formula, space group, case, experiment, functional, remark, highest phonon wavenumber at q = 0 (without LO–TO splitting) [cm⁻¹]
tetragonal ordered In0.25Ga0.75As, I-42m, -, -, GGA-PBEsol, without LO-TO splitting, 263
monoclinic NaRb2N, C2, -, -, MACE-MPA-0 (machine-learned potential), doubtful; without LO-TO splitting, 426
monoclinic ordered Si0.5Ge0.25Sn0.25, Cm, -1.5% axial strain along [010] at fixed cross-section, -, GGA-PBEsol, without LO-TO splitting, 438
Ga3Al2N4P, R3m, -, -, SevenNet-l3i5 (machine-learned potential), without LO-TO splitting, 729
BaSrMgAs2, Cmc21, -, -, GGA-PBEsol, without LO-TO splitting, 271
rhombohedral In4AlN2Sb3, R3m, -, -, GGA-PBEsol, without LO-TO splitting, 666
NiTe, R3m, -, -, MACE-MPA-0 (machine-learned potential), without LO-TO splitting, 195
Zn3In, I4/mmm, on the lattice of Pd3In, -, GGA-PBEsol, without LO-TO splitting, 188
cubic Mo2NiGa, F-43m, -, -, HSE, without LO-TO splitting, 241
tetragonal CeSnO4, P4/mmm, biaxially strained by -3% in the (001) plane, -, r²SCAN, without LO-TO splitting, 638
rhombohedral Al5N2As2Sb, R3m, -, -, PET-OMAD-S (machine-learned potential), without LO-TO splitting, 671
rhombohedral Ba3Sb2O8, R-3m, "+2.4% equibiaxial strain in (0001), other strain components zero", -, r²SCAN, without LO-TO splitting, 761
chalcopyrite CuInTe2, -, biaxially strained by -1% in the (110) plane, -, PET-OMAD-S (machine-learned potential), without LO-TO splitting, 186
tetragonal AgInTe2, I-42d, pressure: 1 GPa, AgInTe2 (I-42d) at ambient pressure: highest zone-centre phonon = 168 cm⁻¹ (far-infrared reflectivity), PET-MAD-S 1.6 (machine-learned potential), without LO-TO splitting, 166
orthorhombic Mg2GaPN4, Pmn21, biaxially strained by +0.8% in the (001) plane, -, GGA-PBEsol, without LO-TO splitting, 918
tetragonal VIr2Zn, P4/mmm, -, -, MACE-MPA-0 (machine-learned potential), without LO-TO splitting, 241
rhombohedral CoPtBr6, R-3, -, -, PET-OMat-S (machine-learned potential), without LO-TO splitting, 207
hexagonal BaAuO2, P63/mmc, under +2.25% shear between [0001] and [11-20], -, MACE-MPA-0 (machine-learned potential), without LO-TO splitting, 650
cubic TlAt, Fm-3m, -, -, SOGGA, without LO-TO splitting, 50
rhombohedral YZrSb2, R-3m, -, -, PET-OMAD-S (machine-learned potential), without LO-TO splitting, 199
tetragonal HfZrMoRh, P4mm, pressure: 9 GPa, -, PET-OMat-S (machine-learned potential), without LO-TO splitting, 223
cubic CoSn2, Fm-3m, biaxially strained by +0.5% in the (001) plane, -, r²SCAN, without LO-TO splitting, 182
AlSn3Cu2, Fmm2, -2.4% uniaxial strain along [010], -, MACE-MPA-0 (machine-learned potential), without LO-TO splitting, 146
Sc6WO12, R-3, -, -, GGA-PBEsol, without LO-TO splitting, 824